formula, symmetry, system, theory, remark, result, experiment
ordered Al0.5In0.5GaO3, P-3m1, -, SevenNet-l3i5 (machine-learned potential), -, E_f -1.97 eV/atom, -
Mn2PSbSe6, R3, biaxially strained by -1.2% in the (0001) plane, rVV10, -, magnetic moment per atom 0.80 μB/atom, -
OsP8Ru3, C2/m, -, GGA-PBE, doubtful: it includes the strain energy of another functional's geometry, E_f -0.60 eV/atom, -
AuGaSe2, P3m1, -, SevenNet-l3i5 (machine-learned potential), without LO-TO splitting, top zone-centre optical mode 215 cm^-1, -
boron nitride, P-6m2, biaxially strained by +2% in the (0001) plane, r²SCAN+rVV10, without LO-TO splitting, top zone-centre optical mode 1259 cm^-1, "unstrained BN (hexagonal, AA' stacking, P63/mmc): highest zone-centre phonon = 1366 cm⁻¹ (Raman spectroscopy)"
NbCrN2, P-6m2, -, LAK, -, computed VBM–CBM gap 0.00 eV, -
Co3Fe4Pt, Cmmm, uniaxially strained by -2% along [010], GGA-PBE, -, DOS within ~0.2 eV of E_F 0.982 states/eV per atom; spin polarization near E_F -69.62 %; maximum local spin moment 2.815 μB; elastic strain energy 1.021 meV atom⁻¹; uniaxial normal stress (compression negative) -1.560 GPa, -
WMo3S6Se2, Pmm2, +3.6% shear strain between [100] and [001], PBE+D3(BJ), -, elastic strain energy 6.253 meV atom⁻¹; shear stress 3.099 GPa, -
CN3Ti4, Cmmm, biaxially strained by -2% in the (001) plane, r²SCAN, -, DOS within ~0.2 eV of E_F 0.351 states/eV per atom; elastic strain energy 16.03 meV atom⁻¹; average in-plane stress (σ_xx + σ_yy)/2 (tensile > 0) -13.26 GPa, -
Ag2TaNbO6, R3, -, SevenNet-l3i5 (machine-learned potential), without LO-TO splitting, top zone-centre optical mode 871 cm^-1, -
MoAsF, R3m, +2.25% uniaxial strain along [1-100], PBE+D3(BJ), -, lattice parameter a 3.079 Å; lattice parameter c 17.91 Å; crystal density 6.520 g/cc; mean nearest-neighbour distance 2.302 Å; smallest first-neighbour distance of arsenic 2.530 Å; largest As–ligand distance in the first coordination shell 2.549 Å, -
lithium monosilicide, Immm, -, GGA-PBEsol, -, crystal density 1.594 g/cc; mean nearest-neighbour distance 2.391 Å; lattice parameter a 4.167 Å; lattice parameter b 5.334 Å; lattice parameter c 6.566 Å; d_avg (Si site to first-shell neighbours) 2.231 Å, LiSi (I41/a): density = 1.852 g/cm³
rock-salt sodium fluoride, Fm-3m, -, PBE+D4, -, E_f -2.75 eV/atom, "formation enthalpy = -576.5 kJ/mol, or -2.988 eV/atom (rocksalt, 298 K)"
Co3Pd, Fm-3m, -, GGA-PBEsol, -, DOS within ~0.2 eV of E_F 1.099 states/eV per atom; average Fermi velocity 2.684 10⁵ m/s; maximum local spin moment 1.948 μB, -
Nb2P3Ta, Fdd2, -, GGA-PBEsol, -, largest P–ligand distance in the first coordination shell 2.524 Å, -
orthorhombic nickel germanide, -, under +1.12% shear between [001] and [010], SCAN, "doubtful: the k-mesh, or the interpolation on it, may be too coarse", DOS within ~0.2 eV of E_F 0.285 states/eV per atom, -
CGe2Si, P-4m2, "under biaxial strain of +2% in the (100) plane, other dimensions fixed", r²SCAN, -, mean nearest-neighbour distance 2.174 Å; smallest first-neighbour distance of germanium 2.109 Å; largest Ge–ligand distance in the first coordination shell 2.355 Å, -
MnNiO8P2, P21/m, -, PBE+U, -, lattice parameter a 4.765 Å; lattice parameter b 5.750 Å; lattice parameter c 9.829 Å; cell angle beta (conventional cell) 90.60 °, -
O8Si3Zr, Fmm2, uniaxially strained by -1% along [001], GGA-PBE, -, elastic strain energy 0.521 meV atom⁻¹; uniaxial normal stress (compression negative) -0.699 GPa, -
ordered Mg0.4Cd0.2Zn0.4O, R3m, uniaxially strained by -1.5% along [0001], HSE06, -, computed min. direct gap 2.124 eV, -
TiZrO4, Cmmm, -, GGA-PBE, -, lowest optical phonon frequency at Γ (imaginary shown as negative) -210.5 cm^-1; average high-frequency dielectric constant 6.444; n_∞ (orientational average) 2.538, "TiZrO4 (Pbcn): refractive index = 2.2 (film, at 500 nm)"
Al5InP6, Cm, uniaxially strained by -1% along [010], GGA-PBE, -, hole effective mass (harmonic mean over directions) 0.408 m₀, -
CSi5Sn2, Cmm2, -, GGA-PBEsol, -, V/N 20.2 Å³ per atom, -
O9Pb3SnZr2, Cmmm, -, GGA-PBE, -, computed min. direct gap 2.638 eV, -